Simulation summary

Formula & Space group & measured & Method & Remark & Result \\
\hline
BFe14Y2 & P4_2/mnm & saturation moment per atom = 1.79 μB & revPBE+D3 & - & magnetic moment 1.77 μ_B/atom \\
LaAu & Pnma & - & GGA-PBE & - & cell volume per atom 27.9 Å3/atom \\
Re2C & P63/mmc & bulk modulus = 375 GPa (single crystal, single-crystal XRD under compression) & B3LYP & - & bulk modulus B_0 404 GPa \\
Heusler Ni2SnV & - & - & GGA-PBEsol & - & spin moment at the V site 0.86 μ_B \\
CsLu7Se11 & Cmce & - & optB88-vdW & - & formation energy -1.87 eV atom⁻¹ \\
rock-salt IRb & Fm-3m & a = 7.325 Å (NaCl structure, x-ray diffraction) & rev-vdW-DF2 & - & unit cell dimension a 7.319 Å \\
geikielite (MgO3Ti) & - & highest zone-centre phonon = 714 cm⁻¹ (powder, 293 K, Raman spectroscopy) & r2SCAN+D3 & without LO-TO splitting & maximum zone-center phonon frequency (no LO-TO splitting) 725 1/cm \\
normal spinel Al2MgO4 & - & a = 8.084 Å (spinel, powder) & RPBE & - & unit cell dimension a 8.235 Å \\